Calculated properties

[PET-OMAD-S (machine-learned potential)] rhombohedral LaGaO3, -1% uniaxial strain along [0001]: atomic volume = 11.9 Å3/atom; vs experiment: unstrained LaGaO3 (R-3c): volume = 11.91 Å³/atom (diffraction)
[hybrid DFT (HSE06)] CaMn2As2 (calcium manganese arsenide) (space group P-3m1), +2% biaxial strain in the (0001) plane (remark: not the ground state): net magnetization = 2.00 μB per atom
[rev-vdW-DF2] C4 Pb7 Si3 (space group R3m): atomic volume = 23.5 Å3/atom
[DFT-PBEsol] Ba2Ag5BiS6 (space group C2/m): hole effective mass (harmonic mean over directions) = 1.086 mₑ, Hill-averaged shear modulus G_H = 22.16 GPa, Young's modulus (Voigt–Reuss–Hill average) = 59.24 GPa, ν (Hill average) = 0.337, aggregate compressional wave velocity V_P = 3.752 km s⁻¹, shear sound speed (polycrystalline) = 1.861 km s⁻¹